We ran LDA on P₄SbY₅ (No. 71) (remark: doubtful: it includes the strain energy of another functional's geometry) and found that its energy of formation is -1.58 eV/atom.

We ran SevenNet-0 (machine-learned potential) on Cl₆In₂NaY (No. 146) and found that its energy of formation is -1.72 eV/atom.

When Cs2AgRhCl6 (Fm-3m) is calculated with r2SCAN, the energy of formation is -1.45 eV/atom.

Measurements on MgB2 (P6/mmm) find a formation enthalpy of -0.1923 eV/atom (calorimetry). We ran r²SCAN-L on AlB2-type MgB2 (P6/mmm) and found that its energy of formation is -0.19 eV/atom.